| formula | symmetry | system | observed | theory | remark | calculated band gap [eV] |
|---|---|---|---|---|---|---|
| orthorhombic potassium copper zirconium selenide KCuZrSe$_3$ | #63 | - | band gap = 0.9 eV (powder, diffuse reflectance) | HSE06 | - | 1.04 |
| cubic intermetallic TaMnCoAl | #216 | - | - | HSE06 | - | 1.49 |
| rhombohedral MgSr$_2$TeO$_6$ | #148 | start: r²SCAN | - | GW (G₀W₀@r²SCAN) | - | 5.63 |
| Ba2Y(CO3)2F3 | Pbcn | - | - | HSE06 | - | 7.36 |
| triclinic AlSeF$_7$ | #2 | - | - | evGW0 | - | 10.33 |
| monoclinic cesium lithium tantalum sulfide Cs$_2$LiTaS$_4$ | #5 | - | - | r2SCAN | - | 3.11 |
| cubic calcium difluoride | - | - | band gap = 12.5 eV | HSE06 | - | 9.54 |
| rhombohedral rubidium rhodium sulfide RbRhS$_2$ | #166 | - | - | HSE06 | - | 2.19 |
| monoclinic Bi$_7$Cu$_8$AuP$_{16}$Se$_{48}$ | #5 | - | - | HSE06+D3 | - | 0.84 |
| B20 AlPt | #198 | - | band gap = 0 eV (cubic chiral B20 (FeSi type), metallic, no gap) | HSE06 | - | 0.00 |
| triclinic RuSn$_4$Ti$_{14}$GaO$_{40}$ | #2 | - | - | r2SCAN | - | 0.98 |
| trigonal Si$_9$C$_9$F | #164 | - | - | HSE06 | - | 2.64 |
| MoPO4 | Cmcm | - | - | HSE06 | - | 3.24 |
| orthorhombic cadmium aluminum oxide Cd$_5$Al$_6$O$_{14}$ | #36 | - | - | HSE06 | - | 3.46 |
| monoclinic LaCaLiTeO$_6$ | #7 | - | - | r2SCAN | - | 4.45 |
| tetragonal copper aluminum sulfide (CuAlS$_2$) | #115 | - | CuAlS2 (chalcopyrite, I-42d): band gap = 3.49 eV | HSE06 | - | 2.80 |
| pyrochlore Ru$_2$Ca$_2$O$_7$ | - | - | - | HSE06 | - | 0.83 |
| chalcopyrite SnBeAs$_2$ | #122 | - | - | DD-RSH-CAM with spin-orbit coupling | - | 1.20 |
| Ca4Ag7Co15Mn6O42 | P3 | - | - | r²SCAN+U+rVV10 | - | 1.24 |
| BiAuO2 | P-1 | - | - | r²SCANh | - | 1.23 |
| orthorhombic copper rhenium bromide Cu$_2$ReBr$_6$ | #34 | - | - | HSE06 | - | 2.13 |
| orthorhombic samarium tribromide (SmBr$_3$) | #63 | - | - | HSE06 | 4f levels left out | 3.68 |
| orthorhombic ordered Ga$_{0.25}$Al$_{0.75}$N | #63 | - | Ga0.25Al0.75N (alloy, wurtzite, P63mc): band gap = 5.25 eV (film, 300 K, deep-UV photoluminescence) | HSE06 | - | 4.69 |
| orthorhombic K$_2$Si$_3$O$_7$ | #36 | - | - | HSE06 | - | 6.25 |
| monoclinic antimony(V) fluoride (SbF$_5$) | #15 | - | - | HSE06 | - | 6.31 |
| cubic Sc$_2$Co$_3$Si$_3$O$_{12}$ | #230 | - | - | r²SCAN+U | - | 3.71 |
| monoclinic Hf$_4$AgC$_2$S$_4$ | #10 | - | - | r2SCAN | - | 0.00 |
| LaTiClF6 | P63/mmc | - | - | HSE06 | - | 3.92 |
| monoclinic GaNH$_2$F$_2$ | #9 | - | - | HSE06 | - | 6.16 |
| trigonal ScS$_2$H | #156 | - | - | HSE06 | - | 3.17 |
| monoclinic Sn$_2$Mg$_2$As$_3$P | #5 | - | - | HSE06 with spin-orbit coupling | - | 1.42 |
| orthorhombic MgYLa$_2$O$_5$Cl | #54 | - | - | HSE06 | - | 4.35 |